GGA-PBEsol predicts that AgGaSnSe4 (I-4) (remark: doubtful) has an average ε∞ of 9.773 and a mean long-wavelength refractive index of 3.126. r²SCAN predicts that NaH₃N₃C₃O₃Cl (#160) ((0001) biaxial strain, ε = -1.5%) has a calculated direct band gap of 5.490 eV. GGA-PBEsol gives Cs1 P2 Rb1 Sr2 (#99) a lowest optical phonon frequency at Γ (imaginary shown as negative) of 30.11 1/cm. GGA-PBEsol predicts that Lu2 S2 Te1 (#71) has a bulk elastic modulus of 51 GPa. HSE12s gives palladium trifluoride (PdF₃) (#167) (remark: doubtful: it relaxed to a cell whose proportions differ from the given one's by over 8%) a volume per atom of 15.1 Å³/atom. In the lab, it shows a volume of 12.78 Å³/atom (diffraction). vdW-DF2 gives Ge1 S4 Se2 V2 (#164) a total magnetic moment per atom of 0.22 μB/atom. rev-vdW-DF2 gives NiAlGe (F-43m) (+1.6% uniaxial strain along [110]) a N(E) within ~0.2 eV of EF of 0.357 states/eV per atom, a ⟨vF⟩ of 8.584 10⁵ m/s, an elastic strain energy of 1.579 meV/atom and a stress along the uniaxial loading direction (positive for tension) of 2.155 GPa. GGA-PBEsol gives Ag1 Sn1 Ti1 (#216) (remark: not the ground state; without LO-TO splitting) a highest optical phonon frequency at Γ of 197 1/cm. r²SCAN gives AgCNS (Pnnm) (remark: without LO-TO splitting) a highest optical phonon frequency at Γ of 2178 1/cm. Experimentally, AgCNS (C2/c) has a highest zone-centre phonon of 2150 cm⁻¹ (powder, Raman). GGA-PBEsol predicts that Ge1 Mg6 O8 (#225) has a harmonic mean of the directional hole effective masses of 1.128 m₀, a G_Hill of 106.4 GPa, an isotropic Young's modulus in the Voigt–Reuss–Hill (VRH) scheme of 256.5 GPa, a C11 of 261.9 GPa and a C12 of 86.72 GPa. HSE gives Mo1 Nb1 P3 V1 (#146) a calculated energy band gap of 0.00 eV. MACE-MPA-0 (machine-learned potential) gives Ca1 Ga1 Mg1 O6 Pt1 (#146) a volume per atom of 11.4 Å³/atom. r²SCAN predicts that B1 Ga1 Li2 S4 (#82) has a D_calc of 2.654 g/cm^3, an average nearest-neighbour interatomic distance of 2.107 Å, a lattice parameter a of 5.475 Å, a length of lattice vector c of 9.297 Å and a mean distance d_avg of the 4 nearest atoms from the Ga site of 2.284 Å. GGA-PBEsol gives vanadium monoxide (VO) (#129) (shear strain of +2.25% between the [100] and [001] directions) a lowest optical phonon frequency at Γ (imaginary shown as negative) of 176.8 1/cm. r²SCAN predicts that LiPbTeF (P4/nmm) (at 6 GPa) (remark: without LO-TO splitting) has a highest optical phonon frequency at Γ of 424 1/cm. MACE-MPA-0 (machine-learned potential) predicts that Hg4 Se3 Te1 (#8) (same cell size and shape as Cd₄Se₃Te) has a lowest optical phonon frequency at Γ (imaginary shown as negative) of 14.87 1/cm.